DFT results

| Crystal | Space group | Case | Functional | Calculated minimum direct energy gap [eV] | lab value |
|---|---|---|---|---|---|
| NaH2N | P-421m | -1.5% biaxial strain in the (001) plane | DD-RSH-CAM | 6.159 | - |
| KMg₄P₃ | R3̄m | - | DD-r2SCANH | 2.728 | - |
| Mg₂AuGaSe₄ | I4̄2m | - | DFT-LDA | 0.688 | - |
| AlBP₂ | P3m1 | uniaxial [112̄0] strain of -1% | SCAN0 | 3.011 | - |
| SrBa₃S₄ | P4/mmm | - | SCAN | 2.585 | - |
| ZnSb₂Se | R3m | - | HISS+SOC | 0.993 | - |
| Ga₃Al₄P₇ | R3m | - | HSE06 hybrid DFT | 2.854 | - |
| lithium hexafluorotitanate | P3̄1m | with the lattice vectors of Li₂HfF₆ | GW (G0W0 from HSE06) | 9.668 | - |
| MgCd₂F₆ | P3̄1m | with the lattice vectors of MgZn₂F₆ | DD-RSH-CAM | 10.76 | - |
| LiY2O3H | Immm | - | r2SCAN meta-GGA | 3.775 | - |
| BiSbSeTe2 | P2/m | +1.5% uniaxial strain along [010], other dimensions held | r2SCAN+D3(BJ) | 0.325 | - |
| MgAl₂SnO₆ | R3 | - | r2SCAN meta-GGA | 4.197 | - |
| Ba₂STe | R3̄m | with the lattice vectors of Pb₂STe | rMS-RPBEl | 1.642 | - |
| RbKInF₅ | Pmmm | - | HSE06 hybrid DFT | 6.834 | - |
| MgBeZn₂S₄ | P3m1 | - | HSE06 hybrid DFT | 3.928 | - |
| Mg₄Sn₃GeN₈ | P1 | - | DFT-LDA | 1.631 | - |
| CdHfN2 | I-42d | - | HSE06 hybrid DFT | 3.335 | - |
| barium calcium tungstate | C2/m | uniaxial [001] strain of -1% | DD-r2SCANH | 5.296 | unstrained Ba2CaWO6 (I4/m): band gap = 3.6 eV (powder, diffuse reflectance) |
| AgBiO₂ | C2/m | - | revPBE0 | 4.118 | - |
| Y3AlGeO8 | Cm | - | DD-r2SCANH | 5.812 | - |
| Sr₂HfS₄ | Pbam | uniaxial [010] strain of -1% | QSGW | 3.009 | - |
| InGaPAs | R3m | - | HSE06 hybrid DFT | 0.793 | - |
| MgInAlO₄ | R3m | uniaxial [0001] strain of +1% | TASK | 4.581 | - |
| sulfuric acid | C2/c | pressurized to 3 GPa | DFT-LDA | 6.987 | - |